Computed values

Formula & Symmetry & Case & experiment & Method & Formation energy [eV/atom] \\
\hline
KNi2As2 & I4/mmm & - & - & r2SCAN meta-GGA & -0.44 \\
orthorhombic BaCdSiS$_{4}$ & Ama2, No. 40 & - & - & r2SCAN meta-GGA & -1.36 \\
orthorhombic BaLaGa & Cmcm, No. 63 & - & - & DFT (PBE) & -0.34 \\
orthorhombic CaThPt$_{3}$ & Cmmm, No. 65 & non-spin-polarized & - & r²SCAN+rVV10 & -1.13 \\
Ta2B & Cmcm & - & - & r2SCAN meta-GGA & -0.60 \\
orthorhombic KBa$_{4}$Au$_{5}$ & Cmcm, No. 63 & - & - & DFT (PBE) & -0.66 \\
Ca2PI & R-3m & - & - & r2SCAN meta-GGA & -1.64 \\
trigonal SrMg$_{2}$N$_{2}$ & P$\bar{3}$m1, No. 164 & - & - & r2SCAN meta-GGA & -0.87 \\
orthorhombic Er$_{2}$NiSn$_{6}$ & Cmmm, No. 65 & - & - & r2SCAN meta-GGA & -0.37 \\
tetragonal Ti$_{5}$Sn$_{3}$H$_{8}$ & P4/mmm, No. 123 & - & - & r2SCAN meta-GGA & -0.43 \\
NaMgH3 & R-3c & - & NaMgH3 (Pnma): formation enthalpy -145 kJ/mol, or -0.301 eV per atom (from hydrogen's equilibrium pressures) & r2SCAN meta-GGA & -0.30 \\
tetragonal titanium diphosphide (TiP$_{2}$) & I4/mcm, No. 140 & - & - & r2SCAN meta-GGA & -0.85 \\
3R-TaSe2 & R3m & - & - & rev-vdW-DF2 & -0.81 \\
rhombohedral MgAl$_{6}$C$_{3}$O$_{4}$ & R3, No. 146 & - & - & r2SCAN meta-GGA & -1.64 \\
Ba2IrPtGa2 & P21/m & - & - & r²SCAN+rVV10 & -0.64 \\
ScTi10As12 & R3m & - & - & r2SCAN meta-GGA & -1.02 \\